DFT results

When a (001) slab of MoCr$_{2}$C (#63) (outermost layer Cr, subsurface MoC) is calculated with r2SCAN, the electron work function is 4.16 eV. When the Si$_{\mathrm{Al}}$ defect in CuZn$_{2}$AlS$_{4}$ (#121) is calculated with r2SCAN with HSE06 band edges, the unpaired-electron count n$_{unp}$ at a net charge of +1 is 0.00, the unpaired-electron count n$_{unp}$ at a net charge of 0 is 1 and the unpaired-electron count n$_{unp}$ at a net charge of -1 is 0.00. When the O$_{\mathrm{As}}$-H$_{\mathrm{i}}$ associate in zinc-blende AlAs (#216) is calculated with HSE06, the metastable (2+/+) double donor level above the valence band is 0.86 eV and the metastable (2+/+) double donor level below the conduction band is 1.23 eV. When TiCl$_{3}$ (#15) is calculated with r2SCAN+U+rVV10, the monolayer thickness between outermost atomic centers is 2.82 Å, the bulk interlayer spacing is 5.81 Å and the shortest interlayer contact is 3.62 Å. We ran r2SCAN on a (100) slab of La$_{3}$Rh$_{4}$Sn$_{13}$ (#223) (outermost layer 2 Sn, subsurface 2 Sn and LaRh$_{4}$) and found that its electron work function is 4.23 eV. When Mg vacancy in Mg3BN3 (P4/mmm) (site 2h at 0.5 0.5 0.26) is calculated with r2SCAN with HSE06 band edges (remark: further charges may be stable), the E$_{ZPL}$ (electron capture, initial charge -1) is 0.30 eV, the structural relaxation energy after a defect of charge -1 captures an electron is 0.57 eV, the average phonon energy ⟨ħω⟩ for electron trapping at a defect of charge -1 is 58 meV, the lower bound on the Huang–Rhys factor S for electron capture in charge state -1 is 9.8 and the classical energy barrier to non-radiative electron capture by the defect in charge state -1 is 0.03 eV. When Ag on Cd's site in zinc-blende CdS (F-43m) (in the growth that favours it most) is calculated with r2SCAN with HSE06 band edges (remark: further charges may be stable), the E$_{form}$ (E$_{F}$ at midgap) is 0.70 eV. When ZnAl2S4 (Fd-3m) is calculated with r2SCAN, the calculated band gap is 2.92 eV. Experimentally, it has a band gap of 3.5 eV (single crystal, 300 K, optical absorption edge). We ran r2SCAN on a (001) slab of HoSe$_{2}$ (#129) (outermost layer Se, subsurface Ho) and found that its outward relaxation of surface Se atoms relative to the slab center is 0.09 Å. We ran r2SCAN with HSE06 band edges on Na vacancy in NaBa4Sb3O12 (Im-3m) (remark: further charges may be stable) and found that its full width at half maximum of the emission band at 300 K for electron capture at charge 0 is 0.66 eV. We ran r2SCAN on a (111) slab of YCr$_{2}$Al$_{20}$ (#227) (outermost layer Y, subsurface 3 Al) and found that its electron work function is 3.56 eV. We ran r2SCAN+rVV10 on a dilute Ga impurity in Bi (#12) (remark: it replaces Bi) and found that its impurity solution energy relative to its pure element is 0.46 eV and its relaxation volume ΔV$_{rel}$ is -8.6 Å³ per solute atom. When a (001) slab of ordered ZnSnAs$_{1.5}$P$_{0.5}$ (#5) (outermost layer a half layer of As, subsurface Zn, from the bulk band edges) is calculated with r2SCAN+rVV10, the ionization potential (IP) is 4.80 eV. When Li on Mg's site in MgSnN2 (I-42d) (in equilibrium with the phases into which the crystal would decompose) is calculated with r2SCAN with HSE06 band edges, the defect formation energy of the +2 charge state for E$_{F}$ at the valence band edge is 2.17 eV, the defect formation energy of the 0 charge state for E$_{F}$ at the valence band edge is 2.40 eV and the defect formation energy of the -1 charge state for E$_{F}$ at the valence band edge is 3.22 eV. When the Cr$_{\mathrm{Sn}}$ defect in BaZn$_{3}$Sn$_{4}$O$_{12}$ (#204) is calculated with HSE06, the (2+/+) double donor level above the valence band is 0.28 eV, the (2+/+) double donor level below the conduction band is 2.67 eV, the (+/0) donor level above the valence band is 0.66 eV, the (+/0) donor level below the conduction band is 2.29 eV, the (0/-) acceptor level above the valence band is 1.53 eV and the (0/-) acceptor level below the conduction band is 1.43 eV. We ran r2SCAN with HSE06 band edges on the Co$_{\mathrm{Zn}}$ defect in Zn$_{2}$AlO$_{2}$N (#36) (remark: further charges may be stable) and found that its full width at half maximum of the emission band at 300 K for electron capture at charge +1 is 0.57 eV.